Simulation summary

Mg$_2$CdSn$_3$O$_6$ (#8) by HSE06+D3 → volume 17 Å³ per atom
Mn$_3$Co$_4$Al (#65), under biaxial strain of +1.5% in the (001) plane by MACE-MPA-0 (machine-learned potential) → volume 12 Å³ per atom
LaFeO3 (Imma) by r2SCAN meta-GGA → volume 12 Å³ per atom [experiment: LaFeO3 (Pnma): volume = 12.14 Å³/atom (275 K, diffraction)]
Al$_2$B$_2$P$_3$As (#156) by DFT (PBEsol) → volume 16 Å³ per atom
anatase-type zirconia by DFT-LDA → volume 14 Å³ per atom [experiment: ZrO2 (P21/c): volume = 11.72 Å³/atom (diffraction)]
CuAu-type NiPt by PET-OMat-S (machine-learned potential) → volume 13 Å³ per atom
Mn5Fe2Co3 (P4/mmm) by DFT (PBEsol) → volume 11 Å³ per atom
BaSrCl4 (P4/mmm) by r2SCANh → volume 31 Å³ per atom
MgLaAgPb$_2$ (#119) by DFT-LDA → volume 25 Å³ per atom
infinite-layer SrCuO$_2$ by optB88-vdW → volume 13 Å³ per atom
InGaAs$_2$ (#156), under biaxial strain of +1.6% in the (10$\bar{1}$0) plane by GFN1-xTB (tight binding) → volume 26 Å³ per atom
Pt7Cu (Fm-3m), at 10 GPa by r2SCAN meta-GGA → volume 14 Å³ per atom [experiment: Pt7Cu (Fm-3m) at ambient pressure: volume = 14.77 Å³/atom (diffraction)]
C$_8$H$_{12}$ (#15), under 4 GPa pressure by HSE06+D3(BJ) → volume 7 Å³ per atom [experiment: C8H12 (C2/c) at ambient pressure: volume = 7.89 Å³/atom (133 K, diffraction)]
GeSi$_7$ (#8), under biaxial strain of +0.8% in the (010) plane by r2SCAN meta-GGA → volume 21 Å³ per atom
Ca$_2$Pt$_4$AgSb$_3$ (#115) by PET-OMat-S (machine-learned potential) → volume 22 Å³ per atom
montroydite (mercuric oxide) (#62), under biaxial strain of -2.4% in the (010) plane by r2SCAN+D3(BJ) → volume 16 Å³ per atom [experiment: unstrained HgO (Pnma): volume = 16.07 Å³/atom (diffraction)]
CuNbO$_3$ (#14), under biaxial strain of -0.8% in the (100) plane by MACE-MPA-0 (machine-learned potential) → volume 12 Å³ per atom [experiment: unstrained CuNbO3 (C2/m): volume = 13.54 Å³/atom (diffraction)]
C4H6I2N2Zn (Cmcm), at 2 GPa by r2SCAN+D3(BJ) → volume 15 Å³ per atom [experiment: C4H6I2N2Zn (Cmcm) at ambient pressure: volume = 17.37 Å³/atom (220 K, diffraction)]
GaB$_3$N$_4$ (#44), under 8 GPa pressure by PET-OMAD-S+D3(BJ) (machine-learned potential) → volume 9 Å³ per atom
Ga$_3$AlP$_4$ (#8) by DFT (PBEsol) → volume 20 Å³ per atom
AlGa$_3$S$_4$I$_4$ (#8) by r2SCAN+D3(BJ) → volume 30 Å³ per atom
Au3Mg4 (I4/mmm), +1.2% biaxial strain in the (110) plane by HSE06 hybrid DFT → volume 19 Å³ per atom
W$_2$VSnS$_8$ (#44) by r2SCAN+D3(BJ) → volume 19 Å³ per atom
In$_3$Ga$_5$Sb$_5$As$_3$ (#25) by r2SCAN meta-GGA → volume 29 Å³ per atom